Computed values

When VCo2NiSi2 in P21/m, #11 is calculated with PBE, the cell volume per atom is 11.6 Å^3/atom.

We ran r²SCAN on Ag2Se in P21/c, #14 and found that its calculated E_gap is 0.00 eV. As measured, Ag2Se (β) has a band gap of 0.07 eV.

We ran PBEsol on Sn2NbTiO6 in I4mm, #107 and found that its ρ_calc is 6.095 g/cm^3, its mean nearest-neighbour (NN) spacing is 1.997 Å and its unit-cell parameter a is 5.579 Å.

We ran r²SCAN+rVV10 on FePd3Cu3Al in P-4m2, #115 and found that its density of electronic states g(E) within roughly 0.2 eV on either side of the Fermi level is 0.524 states/eV per atom, its spin polarisation of the electronic states near the Fermi level is -55.51 % and its largest atomic spin magnetic moment is 3.359 Bohr magnetons.

When Zr3CN2 in C2/m, #12 is calculated with LDA, the density of electronic states g(E) within roughly 0.4 eV on either side of the Fermi level is 0.283 states/eV per atom.

When Hf2ZrNb2N5 in R-3m, #166 (ε_biax = +2% in the (0001) plane) is calculated with r²SCAN, the density of electronic states g(E) within roughly 0.2 eV on either side of the Fermi level is 0.413 states/eV per atom.

When BaSr2P2O8 in R-3m, #166 (ε_biax = +3% in the (0001) plane) is calculated with SevenNet-l3i5+D3(BJ) (machine-learned potential), the strain energy E_s is 11.29 meV per atom and the avg. in-plane stress (+ = tension) is 4.257 GPa.

We ran PBE on Ba2ZrSnO6 in Fm-3m, #225 (+2% biaxial (001) strain at constant perpendicular cell length) and found that its calculated E_gap is 3.22 eV. As measured, unstrained BaZr0.5Sn0.5O3 (alloy, Pm-3m) has a band gap of 4.2 eV (UV-vis diffuse reflectance at room temperature).

When ScSn2NbO6 in Amm2, #38 is calculated with PBEsol, the calculated E_gap is 2.28 eV.

We ran MACE-MPA-0 (machine-learned potential) on Au2MgInSn in P-6m2, #187 and found that its elastic constant C44 is 18.86 GPa.

We ran LDA on GeSiCSn in R3m, #160 (uniaxial [0001] strain of +2%) and found that its calculated E_gap is 0.00 eV.

We ran LDA on TiMoTe4 in P-3m1, #164 (ε_biax = -3% in the (0001) plane) and found that its density of electronic states g(E) within roughly 0.4 eV on either side of the Fermi level is 0.543 states/eV per atom.

When ZnGeN2 in R-3m, #166 is calculated with PBE+D3(BJ), the cell volume per atom is 9.6 Å^3/atom. Experimentally, ZnGeN2 (Pna21) has a volume of 11.40 Å³/atom (diffraction).

When CaMgH4 in P21/m, #11 (ε_biax = -2.25% in the (010) plane) is calculated with PBE, the minimum optical phonon frequency ω_min at the Γ point (imaginary modes negative) is 112.6 cm^-1.

When RuIr in P4/mmm, #123 ([001]–[110] shear strain: +1.5%) is calculated with PBE, the density of electronic states g(E) within roughly 0.2 eV on either side of the Fermi level is 0.939 states/eV per atom, the average v_F is 6.660 10⁵ m/s, the strain energy E_s is 2.706 meV per atom and the shearing stress is 4.071 GPa.

When In2S3 in R-3m, #166 (ε_biax = -1.5% in the (0001) plane) is calculated with PBE+D3(BJ) (remark: without LO-TO splitting), the ω_max(Γ) is 298 cm^-1. As measured, unstrained In2S3 (tetragonal defect spinel, I41/amd) has a highest zone-centre phonon of 367 cm⁻¹ (Raman scattering).